{"formula": "ZnS", "sg": "P3m1", "case": "-1% biaxial strain in the (11-20) plane", "xc": "DFT (PBEsol)", "low-frequency dielectric constant": 9, "experiment": "unstrained ZnS (phase not stated): static permittivity 8.3 (bulk value)"}
{"formula": "orthorhombic Ba2Bi3", "sg": "Immm", "case": "-1% biaxial strain in the (001) plane", "xc": "r2SCAN+D3(BJ)", "average DOS within approximately ±0.2 eV of the Fermi level [states/eV per atom]": 0.401, "elastic strain energy [meV atom⁻¹]": 2.155, "average of the two in-plane principal stresses (tension taken as positive) [GPa]": -0.906}
{"formula": "orthorhombic Mg4NiRh", "sg": "Cmmm", "case": "-3% biaxial strain in the (010) plane", "xc": "r2SCAN meta-GGA", "longest Rh–neighbour distance in the first coordination sphere [angstrom]": 2.661, "strain perpendicular to the (010) plane [%]": 1.922}
{"formula": "CuAu-ordered CuInS2", "sg": "P-4m2", "case": "-1.5% biaxial strain in the (110) plane", "xc": "r2SCAN meta-GGA", "lowest q = 0 optical phonon frequency ν_opt (minus sign if imaginary) [cm^-1]": 62.92}
{"formula": "rhombohedral Cu2SnSb", "sg": "R-3m", "xc": "HSE06 hybrid DFT", "theoretical E_gap [eV]": 0.0}
{"formula": "trigonal RbGeSbBr6", "sg": "P312", "xc": "optB88-vdW", "remark": "doubtful: it relaxed to a cell whose proportions differ from the given one's by over 8%", "elastic-constant Debye temperature TD [K]": 109.0}
{"formula": "orthorhombic PbSnSeS", "sg": "Pmm2", "case": "+3% biaxial strain in the (100) plane", "xc": "DFT-LDA", "lowest q = 0 optical phonon frequency ν_opt (minus sign if imaginary) [cm^-1]": -99.55}
{"formula": "HfZr2Pd", "sg": "P4/mmm", "xc": "DFT (PBEsol)", "product of resistivity and electron mean free path in the ab plane [10⁻¹⁶ Ω m²]": 11.26, "Poisson's ratio from the Hill-averaged bulk and shear moduli": 0.327, "longitudinal wave speed cL in a polycrystal [km s⁻¹]": 4.431, "transverse acoustic velocity vT in polycrystalline form [km s⁻¹]": 2.248, "elastic-constant Debye temperature TD [K]": 277.3}
{"formula": "cubic magnesium oxide", "sg": "Fm-3m", "xc": "rigid-ion Morse (force field)", "atomic volume [Å3/atom]": 10, "experiment": "volume 9.34 Å³/atom (diffraction)"}
{"formula": "trigonal V2MoS5Te", "sg": "P3m1", "case": "on the lattice of W2MoS5Te", "xc": "HSE06+D3(BJ)", "average DOS within approximately ±0.2 eV of the Fermi level [states/eV per atom]": 0.084, "near-EF spin polarization [%]": 15.98, "largest local spin magnetic moment μ_spin [μB]": 1.279}
{"formula": "monoclinic Cd2Nb2S7", "sg": "C2/m", "xc": "optB86b-vdW", "average electron effective mass [m_0]": 0.35}
{"formula": "hexagonal CuCNSe", "sg": "P6_3mc", "xc": "r2SCAN+D3(BJ)", "atomic volume [Å3/atom]": 19}